Simulation summary

As measured, bulk Bi2Se2Te (alloy, R-3m) has a band gap of 0.25 eV (ARPES at 10-80 K).
Task: estimate the RPBE+D3 result for a 2D slab of skippenite (Bi2Se2Te) (1 layer thick).
Answer: calculated smallest direct gap 1.438 eV

As measured, CdTiO3 (R-3) has a static permittivity of 20 (powder, along c, infrared reflectance).
Q: What does PBEsol give for ilmenite-type cadmium titanate?
A: The static dielectric constant is 22.

Q: What does PBE give for the Hf_Zr defect (3-fold site) in WZrN2 [P3] (1/9 substitution) (remark: doubtful: it includes the strain energy of another functional's geometry)?
A: The substitution energy is 0.1 eV.

Q: What does r2SCAN give for the I_S defect in a sheet of molybdenum disulfide (7.14% I doping) (remark: doubtful)?
A: The work function is 4.7 eV.

Q: What does HSE06 give for CaB2C2 [I4/mcm]?
A: The calculated band gap is 1.0 eV.

Task: estimate the HSE06 result for the (0001) surface of Al2ScN3 [P-3m1] (12.7 Å thick film).
Answer: electron affinity 1.3 eV

Task: estimate the PBE result for the (010) surface of TaAgK2S4 [Fddd] (6.8 Å thick film).
Answer: mean distance to the nearest neighbour 2.536 Å, distance between the film's outermost nuclei 5.234 Å and shortest distance between two atoms 2.286 Å

When PbSe (Fm-3m) is measured, the electron affinity is 4.2 eV.
Task: estimate the RPBE result for the (001) surface of rock-salt PbSe [Fm-3m] (18.3 Å film).
Answer: electron affinity 3.4 eV